Simulation summary

In₂CdSiAs₃P [Cm] was studied in mBEEF (remark: doubtful: it includes the strain energy of another functional's geometry), where its E_form equals -0.3 eV atom⁻¹.
La₂MgSiO₆ [R3̄] was studied in r2SCAN+D3(BJ), where its V/N equals 11 Å³/atom.
Al₄Pt₂Rh [R3̄m] was studied in DFT (r2SCAN), where its calculated band gap equals 0.0 eV.
Within LDA+SOC, SnAg₂H₆ [Fm3̄m] is found to have a near-Fermi-level density of states (DOS, window half-width ≈ 0.2 eV) of 0.229 states/eV per atom.
Within DFT (r2SCAN), Zn₂Ca₂SrP₄ [C2/m] is found to have a V/N of 21 Å³/atom.
LaBa₃ [P6̄m2] was studied in HISS, where its calculated band gap equals 0.0 eV.
Mo₂HfSiC₄ [P3m1] (in the TiMo₂SiC₄ lattice) was studied in DFT (r2SCAN), where its near-Fermi-level density of states (DOS, window half-width ≈ 0.2 eV) equals 0.193 states/eV per atom.
Within DFT (PBEsol), AgSn [Cmcm] is found to have a V/N of 21 Å³/atom.
Within GLLB-SC, AlIn₂N₃ [I4̄m2] is found to have a calculated band gap of 1.3 eV.
Within DFT-LDA, stannite-type ZnCu₂GeSe₄ (+1% isotropic strain within the (001) plane) is found to have a V/N of 21 Å³/atom. When unstrained ZnCu2GeSe4 (I-42m) is measured, the volume is 21.73 Å³/atom (diffraction).
Within DFT (r2SCAN), BiZr₂Sb [R3m] (remark: without LO-TO splitting) is found to have a highest phonon wavenumber at q = 0 (without LO–TO splitting) of 212 cm-1.
Within hybrid DFT (HSE06), Ga₃Cu₂La [P6/mmm] is found to have a calculated band gap of 0.0 eV.
Within MACE-MPA-0 (machine-learned potential), ordered Mg₀.₂₅Cd₀.₇₅Te [P3m1] (remark: without LO-TO splitting) is found to have a highest phonon wavenumber at q = 0 (without LO–TO splitting) of 237 cm-1.
TaTi₅ [P6̄2m] was studied in hybrid DFT (HSE06), where its calculated band gap equals 0.0 eV.
Within PBE0, Mg2Hg4STe5 [P3m1] is found to have a calculated minimum direct band gap of 0.453 eV.
VWS₃Te [P3m1] was studied in rVV10, where its lowest q = 0 optical phonon frequency ν_opt (minus sign if imaginary) equals 21.97 cm-1.
Within CAM-B3LYP, Al₂In₅As₇ [R3m] is found to have a calculated band gap of 3.1 eV.
Within r2SCAN0, Cd₃SSe₂ [I4̄m2] is found to have a calculated minimum direct band gap of 2.513 eV.
Mo₃TiS₂Se₆ [P3m1] (-3% isotropic strain within the (0001) plane) was studied in vdW-DF3-opt1, where its near-Fermi-level density of states (DOS, window half-width ≈ 0.4 eV) equals 0.202 states/eV per atom.
Within DFT (r2SCAN), MgCd3S3Se [P3m1] (+2.4% biaxial strain in the (0001) plane) is found to have a relative change in the (0001) interplanar spacing of -2.266 %.
Sn₃Ge₂C [I4̄m2] was studied in HSE12s, where its calculated band gap equals 0.0 eV.
GaNi₂Co [P4/mmm] was studied in HISS (remark: doubtful: the cell isn't fully relaxed), where its magnetization M equals 0.9 μB per atom.
Al₂BP₂As [I4̄m2] was studied in DFT (PBEsol), where its CBM effective mass equals 0.31 m_0.
CsRbMg2P2 [P4mm] was studied in PET-OMAD-S (machine-learned potential) (remark: without LO-TO splitting), where its highest phonon wavenumber at q = 0 (without LO–TO splitting) equals 325 cm-1.
SrCaMgAsSb [Cmc21] was studied in DFT (r2SCAN), where its G_VRH equals 26.29 GPa, its isotropic Young's modulus in the Voigt–Reuss–Hill (VRH) scheme equals 65.01 GPa, its Poisson's ratio from the Hill-averaged bulk and shear moduli equals 0.236, its aggregate compressional wave velocity VP equals 4.418 km s⁻¹ and its polycrystalline shear wave velocity equals 2.596 km s⁻¹.
wurtzite Si₀.₅Ge₀.₅ [P6₃mc] (at p = 1 GPa) was studied in MS0, where its calculated band gap equals 1.0 eV. When Si0.5Ge0.5 (alloy, amorphous) is measured, the optical gap is 1.43 eV (film, hydrogenated a-Si,Ge:H, about 50 at.% Ge, magnetron sputtered, Tauc plot).
Within hybrid DFT (HSE06), CdZnTe2 [R3m] (+2.25% shear strain between [1-100] and [0001]) is found to have a calculated minimum direct band gap of 1.617 eV.
Within DFT (r2SCAN), CdKSbCl₆ [P312] (remark: doubtful) is found to have a CBM effective mass of 1.18 m_0.
LiCdSBr [P3m1] was studied in DFT (r2SCAN), where its lattice thermal conductivity at 300 K, averaged over x, y and z equals 5.154 W/m-K, its basal-plane (⊥ c) lattice thermal conductivity at T = 300 K equals 5.564 W/m-K, its lattice contribution to the c-axis thermal conductivity at 300 K equals 4.334 W/m-K and its κl,avg (300 K, no isotope scattering) equals 5.252 W/m-K.
Within MACE-MPA-0 (machine-learned potential), Zn₄YAg [P6/mmm] is found to have a compression modulus of 66 GPa.
Ti₂HfC₂ [Immm] was studied in PET-OMat-S (machine-learned potential), where its V/N equals 13 Å³/atom.
Within DFT (PBEsol), YTa2Ga4 [I4/mmm] is found to have a phonon-limited in-plane resistivity ρab at 300 K of 37.23 μΩ-cm, a ρph(300 K) along c of 21.93 μΩ-cm, an electron-phonon coupling constant λ of 0.361 and a mean free path of electrons at 300 K of 6.437 nm.